Calculated properties

[DFT (PBE)] Ta2NbC3 [Immm], (010) surface, 9.0 Å film: surface energy = 1.5 J/m2
[MACE-MPA-0+D3(BJ) (machine-learned potential)] ordered BaSnHf1.5Zr0.5O6 [Cm]: volume = 15 Å³/atom
[DFT (PBEsol)] Ba2Sr3CdO6 [Pmm2]: mean electron mass = 0.42 m_e
[MACE-MPA-0+D3(BJ) (machine-learned potential)] Pt3SeS5 [R3] (remark: doubtful: it relaxed to a cell whose proportions differ from the given one's by over 8%): volume = 19 Å³/atom
[DFT (PBEsol)] Na4FeO4 [P-1]: largest spin moment on one atom = 2.928 μB; vs experiment: ordered moment 3.36 μB (for Fe, 2 K, neutron powder diffraction)
[DFT (PBEsol)] InAl2As3 [I-4m2], (100) surface, 6.2 Å film: surface energy = 0.8 J/m2
[DFT (PBEsol)] indium monochloride, 2D form: ionization energy = 5.2 eV
[LAK] trirutile-type MgBi2O6, (100) surface, 7.3 Å film: electron affinity = 7.1 eV
[DFT (PBE)] ordered Mg0.5Zn0.5Cl2, Cu_Zn in a sheet, 16.7% Cu: ionization energy = 7.0 eV
[DFT (PBEsol)] Hg6SSe2Te3 [P3m1], V_Hg⁰ (site 6 of 6), 36-atom cell, from the pure elements: defect formation energy = 1.5 eV
[PET-OMAD-S+D3(BJ) (machine-learned potential)] Bi2SbAsSe3Te3 [Pm]: bulk modulus = 50 GPa
[DFT (LDA)] GeBi2Se2Te2 [R3m], 2D form, 1 layer: cleavage energy = 0.3 J/m2
[DFT (PBEsol)] delta′-dititanium nitride, (001) surface, 8.8 Å film: work function = 3.6 eV
[DFT (PBE)] CsRbFCl [P4mm], neutral Cl vacancy, 32-atom cell: mean outward shift of the defect site's first shell of neighbours = -0.013 Å, largest shift of a host atom = 0.074 Å
[DFT (PBE)] ordered Mg0.5Zn0.5O [Pmn21], (100) surface, 6.5 Å film: ionization energy = 5.8 eV
[DFT (PBE)] Sr2ZrTiO6 [I4/m], (100) surface, 8.4 Å film: ionization energy = 6.0 eV
[HSE06@PBE] GeSi2O6 [C2], neutral Si vacancy, 36-atom cell: calculated widest gap near the Fermi level = 2.624 eV, calculated gap between filled and empty levels = 1.983 eV, net spin moment of the cell = 4 μB, largest spin moment on one atom = 0.607 μB
[LDA+SOC] Ti2ZrS3Se3 [P3m1], As_Se (site 1 of 3), 16.7% As: density of states within about 0.4 eV of the Fermi level = 0.374 states/eV per atom
[HSE06@PBE] magnesia, film with its surfaces parallel to the (110) planes, about 12 Å thick: ionization energy = 6.0 eV
[r2SCAN+D3(BJ)] NbWS2Se2 [Cm], 2D form, 1 layer: cleavage energy = 0.5 J/m2
[DFT (PBE)] W2MoSiGe5 [C2]: energy of mixing from W2MoSi6 and W2MoGe6 in the C222 structure = 18.24 meV/atom
[DFT (PBEsol)] MoFeAl6 [C2/m]: lattice constant a = 8.910 Å, lattice constant b = 3.640 Å, lattice constant c = 7.796 Å, density = 4.587 g/cm³, mean distance to the nearest neighbour = 2.646 Å, β of the conventional cell = 116.1 °
[DFT (r2SCAN)] ordered In0.4Ga0.6As0.6Sb0.4 [P1], Ge_Sb (next to 1 Ga and 3 In), 1 in 6 (remark: doubtful): substitution energy = 0.5 eV
[PBE+D3(BJ)] ZrTiSe3Te [Pm], neutral Se vacancy (site 2 of 3), 24-atom cell: density of states within about 0.4 eV of the Fermi level = 0.407 states/eV per atom